rutile tin dioxide [P4_2/mnm], Ti_Sn, 1 in 8 by LDA+U → computed widest gap in the density of states around EF 1.389 eV, computed occupied-unoccupied gap 1.389 eV; vs observed: SnO2 (P42/mnm): band gap 3.5 eV (n-type electrode)
CaB12Sn [Fm-3m] by HSE12 → computed widest gap in the density of states around EF 1.148 eV, computed occupied-unoccupied gap 1.148 eV
Mg2Cd3SSe4 [Imm2] by LC-ωPBE → computed widest gap in the density of states around EF 7.244 eV, computed occupied-unoccupied gap 7.244 eV
2H-WSe2 [P63/mmc] by r2SCAN+D3(BJ) → computed widest gap in the density of states around EF 1.113 eV, computed occupied-unoccupied gap 1.113 eV; vs observed: band gap 1.2 eV (2H, bulk, indirect)
Al2B5N7 [Cm], Cd_Al, 1 in 6 by hybrid DFT (HSE06) → computed widest gap in the density of states around EF 2.510 eV, computed occupied-unoccupied gap 0.746 eV, net spin magnetization integrated over the cell 1 μ_B, maximum spin magnetic moment on a single atom 0.196 μ_B
lead(II) oxide [P2_12_12_1] by hybrid DFT (HSE06) → computed widest gap in the density of states around EF 2.918 eV, computed occupied-unoccupied gap 2.918 eV; vs observed: PbO (tetragonal, P4/nmm): band gap 1.9 eV (indirect)
Rb2ZrCl4Br2 [C2/m], In_Zr, 1 in 4 by hybrid DFT (HSE06) → computed widest gap in the density of states around EF 4.011 eV, maximum spin magnetic moment on a single atom 0.147 μ_B; vs observed: undoped Rb2ZrCl4Br2 (alloy, Fm-3m): optical gap 3.78 eV (optical band gap)
cadmium diarsenide [I4_122] by DD-r2SCANH → computed widest gap in the density of states around EF 0.966 eV, computed occupied-unoccupied gap 0.966 eV; vs observed: band gap 1.0 eV (tetragonal)
MgVO2 [I4_1/amd], Sr_Mg, 1 in 8 by r2SCAN+SOC → computed widest gap in the density of states around EF 0.824 eV, computed occupied-unoccupied gap 0.824 eV
Ag2Ga2S3Te [C2], As substituting for S (site 1 of 2), 1 in 12 by hybrid DFT (HSE06) (remark: doubtful) → computed widest gap in the density of states around EF 0.875 eV, net spin magnetization integrated over the cell 1 μ_B
Sn2CN2O [Pccn] by DD-RSH-CAM → computed widest gap in the density of states around EF 2.437 eV, computed occupied-unoccupied gap 2.437 eV
scandium oxyfluoride [P4_12_12], P_O, 1 in 16 by hybrid DFT (HSE06) → computed widest gap in the density of states around EF 2.162 eV, computed occupied-unoccupied gap 2.162 eV, net spin magnetization integrated over the cell 1 μ_B, maximum spin magnetic moment on a single atom 0.483 μ_B
Hf3ZrS6Se2 [P3m1], V_Hf^{×} (site 2 of 3), 48-atom cell by DFT-PBEsol → computed widest gap in the density of states around EF 0.436 eV, computed occupied-unoccupied gap 0.436 eV
MgCd6SeTe6 [R3m], Sb_Se, 1 in 4 by DFT (r2SCAN) → computed widest gap in the density of states around EF 0.835 eV, computed occupied-unoccupied gap 0.151 eV
Sc2Zn2O5 [R3m], Hf_Sc (5-fold site), 1 in 8 by r2SCAN+rVV10 → computed widest gap in the density of states around EF 2.924 eV, computed occupied-unoccupied gap 0.000 eV
YScIn2N4 [P2_1/m] by WC → computed widest gap in the density of states around EF 1.109 eV, computed occupied-unoccupied gap 1.109 eV
BiSb3S6 [P2_1/m], As_Sb (site 1 of 3), 5.56% As by DFT (LDA) → computed widest gap in the density of states around EF 0.421 eV, computed occupied-unoccupied gap 0.421 eV
Ba2WO5 [Pnma] by DFT (r2SCAN) → computed widest gap in the density of states around EF 3.209 eV, computed occupied-unoccupied gap 3.209 eV; vs observed: band gap 3.9 eV (powder, UV-vis diffuse reflectance)
magnesium boron nitride [P4/mmm], Au_Mg (5-fold site), 1 in 24 by DD-r2SCANH → computed widest gap in the density of states around EF 1.429 eV, computed occupied-unoccupied gap 0.000 eV, maximum spin magnetic moment on a single atom 0.255 μ_B
CuBiSeTe, 2D slab by HSE12 → computed widest gap in the density of states around EF 1.101 eV, computed occupied-unoccupied gap 1.101 eV
digallium pentatelluride [I4/m] by DFT (LDA) → computed widest gap in the density of states around EF 0.976 eV, computed occupied-unoccupied gap 0.976 eV; vs observed: Ga2Te5 (I4/m): smallest direct gap 1.36 eV (film, optical absorption corrected for scattering)
K3MnH5 [I4/mcm], V_K^{×} (10-fold site), 36-atom cell by hybrid DFT (HSE06) (remark: not the ground state) → computed widest gap in the density of states around EF 1.526 eV, computed occupied-unoccupied gap 0.000 eV, net spin magnetization integrated over the cell 19 μ_B, maximum spin magnetic moment on a single atom 4.379 μ_B
ZrSn3S5Se3 [P3m1], neutral S vacancy (site 4 of 5), 36-atom cell by HSE06+D3 → computed widest gap in the density of states around EF 1.336 eV, computed occupied-unoccupied gap 1.336 eV
Ga3AlSe4 [P6_3mc] by rVV10 → computed widest gap in the density of states around EF 0.615 eV, computed occupied-unoccupied gap 0.615 eV
LaGe2NbO8 [I-4] by DSH → computed widest gap in the density of states around EF 5.112 eV, computed occupied-unoccupied gap 5.112 eV
Si5C3 [I-42m], Sb_Si (4-fold site), 10% Sb by hybrid DFT (HSE06) (remark: doubtful: the result may owe much to the strain of another method's geometry) → computed widest gap in the density of states around EF 0.207 eV
MnPdO4, F_O (next to 2 Mn and 1 Pd) in a sheet, 1 in 24 by r2SCAN+rVV10 (remark: not the ground state) → computed widest gap in the density of states around EF 0.889 eV, computed occupied-unoccupied gap 0.889 eV
chalcopyrite copper gallium telluride, As_Ga, 1 in 8 by DFT-PBEsol → computed widest gap in the density of states around EF 0.317 eV, computed occupied-unoccupied gap 0.317 eV; vs observed: undoped CuGaTe2 (I-42d): band gap 1.24 eV (at about 300 K)
Ge2Si9C [Cm], Si_Ge^{×} (site 1 of 2), 48-atom cell by DFT-PBEsol (remark: doubtful: the cell isn't fully relaxed) → computed widest gap in the density of states around EF 0.261 eV, computed occupied-unoccupied gap 0.261 eV
YInO3 [P63cm], Pb substituting for Y (site 2 of 2), 1 in 6 by DD-RSH-CAM (remark: doubtful) → computed widest gap in the density of states around EF 1.639 eV; vs observed: undoped YInO3 (P63cm): band gap 3.8 eV (powder, diffuse reflectance edge)
Ca4Sb2S [I-42d], neutral Ca vacancy, 28-atom cell by hybrid DFT (HSE06) (remark: doubtful: the moment doesn't fit the electron count, so bands are partly filled on this k-mesh) → computed widest gap in the density of states around EF 1.292 eV, computed occupied-unoccupied gap 0.000 eV, net spin magnetization integrated over the cell 0.779 μ_B, maximum spin magnetic moment on a single atom 0.248 μ_B
Sr3Ti2SnO9 [P-3m1] by DD-r2SCANH → computed widest gap in the density of states around EF 4.875 eV, computed occupied-unoccupied gap 4.875 eV